First-principles data

rhombohedral TaLi2SbO6 (R3)
functional: SevenNet-0 (machine-learned potential)
G_VRH: 89.21 GPa
VRH-averaged elastic modulus E: 217.7 GPa
C11: 231.3 GPa
C12: 52.19 GPa
C13: 89.09 GPa
C33: 252.6 GPa

Li3Co2AgO6 (C2/m)
functional: SevenNet-0 (machine-learned potential)
G_VRH: 28.35 GPa
VRH-averaged elastic modulus E: 76.48 GPa

monoclinic Hg5CdTe6 (C2)
functional: DFT (LDA)
G_VRH: 16.97 GPa
VRH-averaged elastic modulus E: 43.87 GPa
polycrystalline Poisson's ratio ν (Hill average): 0.292
aggregate compressional wave velocity VP: 2.523 km s⁻¹
polycrystalline transverse sound velocity: 1.367 km s⁻¹

wurtzite aluminum antimonide (P63mc)
functional: DFT-PBE
G_VRH: 28.18 GPa
VRH-averaged elastic modulus E: 71.06 GPa
C11: 91.03 GPa
C12: 33.15 GPa
C13: 23.18 GPa
experimental value: AlSb (F-43m): shear modulus = 31.9 GPa, Young's modulus = 83 GPa (polycrystal, 298 K)

GaSbO4 (P3121)
functional: SevenNet-l3i5 (machine-learned potential)
G_VRH: 12.25 GPa
VRH-averaged elastic modulus E: 30.91 GPa
C11: 31.38 GPa
C12: 14.08 GPa
C13: 13.25 GPa
C33: 56.36 GPa

Mg2PbAsBr3 (P4/mmm)
functional: PET-OMat-S (machine-learned potential)
G_VRH: 21.10 GPa
VRH-averaged elastic modulus E: 53.30 GPa
C11: 91.84 GPa
C12: 18.41 GPa
C13: 15.10 GPa
C33: 62.66 GPa

rhombohedral Mg5S2Se2Te (R3m)
functional: PET-OMat-S (machine-learned potential)
G_VRH: 15.58 GPa
VRH-averaged elastic modulus E: 41.85 GPa
C11: 66.73 GPa
C12: 35.77 GPa
C13: 29.51 GPa
C33: 76.37 GPa

Co2PtNi5 (Cmmm)
functional: MACE-MPA-0 (machine-learned potential)
G_VRH: 105.2 GPa
VRH-averaged elastic modulus E: 272.2 GPa

trigonal Al2S3 (aluminum sulfide) (P-3m1)
functional: DFT (LDA)
G_VRH: 25.14 GPa
VRH-averaged elastic modulus E: 63.90 GPa
C11: 171.6 GPa
C12: 48.88 GPa
C13: 10.18 GPa

cubic PbCl2 (lead chloride) (Fm-3m)
functional: DFT-PBE
G_VRH: 11.12 GPa
VRH-averaged elastic modulus E: 30.36 GPa
C11: 66.52 GPa
C12: 22.92 GPa
C44: 6.84 GPa
experimental value: PbCl2 (orthorhombic, Pnma): shear modulus = 10.24 GPa (single crystal, 298 K, isotropic Hill average from single-crystal elastic constants, Brillouin scattering)

monoclinic AlGa2As3 (Cc)
functional: GFN1-xTB (tight binding)
G_VRH: 27.97 GPa
VRH-averaged elastic modulus E: 72.39 GPa
highest Γ-point phonon frequency of the simulation cell: 327.3 cm-1
configurational energy (Imm2 ordering taken as zero): -0.087 meV atom⁻¹

NbTe4 (P4/mcc)
functional: PET-OMAD-S (machine-learned potential)
G_VRH: 28.66 GPa
VRH-averaged elastic modulus E: 67.97 GPa
C11: 95.37 GPa
C12: 0.98 GPa
C13: 13.63 GPa
C33: 77.53 GPa